Pd3Au4Cu(0 1 0) in C2/m, film 10.0 angstroms in thickness by LDA -> calculated E_gap 0.0 eV
AgCu8 in R-3, (10-11) surface, 7.6 Å film by SG4 -> near-Fermi-level density of states (DOS, window half-width ≈ 0.2 eV) 0.336 states/eV per atom
ScOsGe(10-10) in P-62m, film 12.0 angstroms in thickness by r2SCAN -> average nearest-neighbor distance 2.580 Å, separation of the film's two opposite outermost atomic planes 10.64 Å, shortest nearest-neighbor distance 2.447 Å
Ru2PtCuAl2 in P4/mmm, Ag incorporated on the Pt sublattice (Ag_Pt), substitution level 1/4 by r2SCAN -> ΔE_sub 1.8 eV
In5GaP3As3 in Pmm2 by HISS -> calculated maximum gap around the Fermi energy 1.345 eV, calculated energy gap between occupied and unoccupied states 1.345 eV
Mg5TiIr6, (001) thin film, film thickness ~13 Å, {110}-oriented with respect to the parent cubic axes, In in place of the outermost Mg by HSE12s -> calculated E_gap 0.0 eV
Y4HfRh5(1 1 0) in P4/mmm, film 9.4 angstroms in thickness by HSE06 -> calculated E_gap 0.0 eV
Mg2Sc2MnS6, (110) film, about 10 Å thick (on the ordered crystal's own axes), with O for the outermost S by HISS (remark: doubtful: the result may have an error that comes from the set-up or the analysis) -> largest on-site spin moment 4.282 Bohr magnetons
scheelite-type HfGeO4, vanadium incorporated on the Ge sublattice, substitution level 1/4 by N12 -> net μ_spin per cell 1 Bohr magnetons, largest on-site spin moment 0.896 Bohr magnetons
ordered Mg0.75Cd0.25Te in P-4m2, Sb incorporated on the Te sublattice (Sb_Te) (next to 2 Cd and 2 Mg), substitution level 1/16 by SCAN+rVV10 (remark: doubtful) -> net μ_spin per cell 0.334 Bohr magnetons, largest on-site spin moment 0.081 Bohr magnetons
MoTe2 in P-6m2, nanosheet, thickness of 2 layers by HISS -> conduction band minimum below the vacuum level 3.8 eV; vs experiment: MoTe2 (P63/mmc): electron affinity 4.14 eV (film, 5.6 nm, UPS valence edge combined with the Tauc gap)
CaPdCuZn in R3m by vdW-DF-C09 -> near-Fermi-level density of states (DOS, window half-width ≈ 0.2 eV) 0.404 states/eV per atom, average Fermi velocity 7.882 10⁵ m/s
Sr2Pd2Zn3 in C2/m, neutral B interstitial, 28-atom cell by PBEsol -> near-Fermi-level density of states (DOS, window half-width ≈ 0.4 eV) 0.438 states/eV per atom
Cs4HBr3 in Cmmm, neutral H interstitial (H_i), 32-atom supercell, elemental reference states by LDA (remark: doubtful: it includes the strain energy of another functional's geometry) -> formation energy E_f 0.4 eV
Cr3Si-type V3Ni by SevenNet-0 (machine-learned potential) -> bulk modulus B0 159 GPa
MgHg2S3 in Cmc21, (100) surface, 18.4 Å film by HSE06 -> calculated E_gap 2.1 eV